PET-OMAD-S+D3(BJ) (machine-learned potential) run on trigonal SSeW (No. 164), P atom occupying a Se lattice site (PSe), substitution level 1/8 finished: substitutional energy = 0.71 eV
PBEsol run on BaH2 (Pnma), (100) surface, 16.6 Å film finished: electron affinity χ = 2.09 eV
LDA run on GaAl3Sb2As2 (Pm) finished: electron effective mass = 0.08 m0
PW91 run on diamond cubic Si (Fd-3m) finished: cell volume per atom = 20.4 A^3/atom [measured: volume = 20.02 Å³/atom (298 K, diffraction)]
RPBE run on tetragonal N4PbSi2 (No. 122), In atom occupying a Pb lattice site (InPb), substitution level 1/4 finished: theoretical max. energy gap near E_F = 0.968 eV, theoretical electronic gap between occupied and empty levels = 0.000 eV
AM05 run on trigonal GaInN2 (No. 156), Zn atom occupying a Ga lattice site (ZnGa), substitution level 1/9 (remark: doubtful) finished: total spin moment per cell = 0.000 Bohr magnetons, largest single-site spin moment (m_max) = 0.000 Bohr magnetons
PBEsol run on orthorhombic C5GeSi6 (No. 25), In atom occupying a Si lattice site (InSi) (site 3 of 4), substitution level 1/24 finished: a-axis length = 3.141 Å, unit-cell parameter b = 9.829 Å, c-axis lattice parameter = 4.600 Å, average nearest-neighbor distance at the 4-coordinate dopant site = 2.164 Å, relative change in volume per atom = 2.133 %
LDA run on ε-Cu3Sn (Pmmn), (100) surface, 4.3 Å film (remark: doubtful: it includes the strain energy of another functional's geometry) finished: surface energy γ = 1.27 J/m^2
HSE06@PBE run on Ga4TeSe3 (P3m1) finished: theoretical max. energy gap near E_F = 1.096 eV, theoretical electronic gap between occupied and empty levels = 1.096 eV
LDA run on Pd, film, in (001) orientation,, around 10 angstroms thick, outermost palladium swapped out for cobalt finished: near-Fermi-level density of states (DOS, window half-width ≈ 0.2 eV) = 1.452 states/eV per atom, spin polarization near the Fermi level = -74.10 %, largest single-site spin moment (m_max) = 2.051 Bohr magnetons
PBE+D3(BJ) run on rhombohedral NbSTe (No. 160) finished: near-Fermi-level density of states (DOS, window half-width ≈ 0.2 eV) = 0.958 states/eV per atom, average band velocity magnitude at E_F = 2.226 10⁵ m/s
PBEsol run on monoclinic NbO4Y (No. 4), (100) face, 10.2 Å thin film finished: VBM depth below vacuum = 6.82 eV
PBE run on InAlN2 (Pmc21), (010) surface, 5.8 Å film (remark: doubtful: it includes the strain energy of another functional's geometry) finished: surface energy γ = 1.40 J/m^2
HSE06@PBE run on 3C-CSi (No. 216), (110) face, H-passivated thin film, t = 15.4 Å finished: theoretical bandgap energy = 2.61 eV [measured: bulk CSi (cubic, F-43m): band gap = 2.39 eV (300 K)]
LDA run on monoclinic CaMn5S6 (No. 12), (100) face, 16.6 Å thin film (remark: not the ground state) finished: near-Fermi-level density of states (DOS, window half-width ≈ 0.2 eV) = 0.533 states/eV per atom, spin polarization near the Fermi level = 5.58 %, largest single-site spin moment (m_max) = 4.334 Bohr magnetons
rigid-ion Morse (force field) run on pyrite-type O2Ti finished: cell volume per atom = 9.9 A^3/atom [measured: O2Ti (P42/mnm): volume = 10.39 Å³/atom (300 K, diffraction)]
r²SCAN+D4 run on MgO, neutral Mg-site vacancy (VMg), in the magnesium-rich limit, using a cell of 32 atoms finished: energy of formation = 9.41 eV
AM05 run on KTlTiF6 (P3m1) finished: cell volume per atom = 16.0 A^3/atom
LDA run on orthorhombic GeO8SiSn2 (No. 71) finished: electron effective mass = 0.24 m0
PBE run on orthorhombic PtSi (Pnma), (010) surface, 3.6 Å film (remark: doubtful: it includes the strain energy of another functional's geometry) finished: surface energy γ = 1.13 J/m^2
r²SCAN+D3(BJ) run on rhombohedral BiSbSe2Te (No. 160) finished: enthalpy of formation = -0.27 eV/atom
LDA run on triclinic Ge9N16Si3 (No. 1) finished: density ρ = 4.890 g/cc, mean NN distance = 1.769 Å, a-axis length = 5.819 Å, unit-cell parameter b = 8.048 Å, c-axis lattice parameter = 8.048 Å, average distance from Ge to its 4 nearest neighbors = 1.827 Å
PBE+D3(BJ) run on AlN, neutral N interstitial (N_i), in the nitrogen-rich limit, using a cell of 36 atoms (remark: doubtful: it includes the strain energy of another functional's geometry) finished: energy of formation = 4.72 eV
PBE run on GaP finished: theoretical bandgap energy = 1.58 eV [measured: band gap = 2.25 eV (zincblende, 300 K)]